Computed values

Task: estimate the rev-vdW-DF2 result for Po3AsP (space group P2/c) (2 + 2 superlattice).
Answer: volume 29.6 Å³/atom

Task: estimate the PBEsol result for the cesium potassium barium antimonide CsKBa2Sb2 (space group P-3m1, No. 164) (1/1 SL) (remark: doubtful: the gap is so narrow that the bands may be inverted).
Answer: electron effective mass 0.31 m_e

Task: estimate the PBEsol result for C15 ScAl2.
Answer: density of states within about 0.4 eV of the Fermi level 0.566 states/eV per atom, shear modulus (Hill average) 73.60 GPa, Young's modulus (Hill average) 174.6 GPa, elastic constant C11 199.3 GPa, elastic constant C12 39.45 GPa and elastic constant C44 69.65 GPa

Measurements on KNbO3 (P4mm) find a volume of 12.98 Å³/atom (diffraction).
Q: What does MACE-MPA-0 (machine-learned potential) give for KNbO3 (space group P4mm)?
A: The volume is 13.7 Å³/atom.

Task: estimate the PBEsol result for MoWBC2 (space group Imm2, No. 44) (1/1 SL).
Answer: formation energy 0.25 eV/atom

Q: What does PBEsol give for the aluminum selenide AlSe (space group Fm-3m, No. 225)?
A: The volume is 19.7 Å³/atom.

Task: estimate the LDA result for a two-dimensional crystal of nickel gallium telluride Ni3GaTe2 (remark: doubtful: it includes the strain energy of another functional's geometry).
Answer: formation energy -0.29 eV/atom

Task: estimate the r2SCAN result for Sr2Ca4SeTe5 (space group C2/m, No. 12).
Answer: volume 33.2 Å³/atom

Task: estimate the PBEsol result for the Ta-Au-Co-Cd compound TaAuCoCd (space group I-4m2, No. 119).
Answer: magnetic moment 0.27 μB/atom

In the lab, KTaO3 (Pm-3m) shows an electron mass of 0.8 m_e (perovskite, density-of-states, Seebeck coefficient).
Q: What does HSE06 give for cubic KTaO3?
A: The electron effective mass is 0.41 m_e.

Task: estimate the r2SCAN result for VCoSiGe (space group Pmm2, No. 25) (1/1 SL).
Answer: calculated band gap 0.00 eV

Q: What does PET-MAD-S 1.6 (machine-learned potential) give for the La-Mg-Ag-Pb compound La4MgAgPb2 (space group P4/mmm, No. 123) (1/1 SL)?
A: The bulk modulus is 47 GPa.

Task: estimate the PBEsol result for BaPt2Ag2Au (space group Cccm).
Answer: transverse speed of sound in a polycrystal 1.851 km/s and elastic Debye temperature 226.4 K

In experiments on BaMoO4 (I41/a), the formation enthalpy is -373.8 kcal/mol (298 K).
Task: estimate the r2SCAN result for scheelite-type BaMoO4 (space group I41/a, No. 88).
Answer: formation energy -2.80 eV/atom

Q: What does HSE06 give for the vanadium nickel silicide VNiSi (space group P63/mmc, No. 194)?
A: The calculated band gap is 0.00 eV.

Task: estimate the r2SCAN+rVV10 result for the Mo-Rh-Ga compound Mo6RhGa (space group Pm-3, No. 200).
Answer: density of states within about 0.4 eV of the Fermi level 0.879 states/eV per atom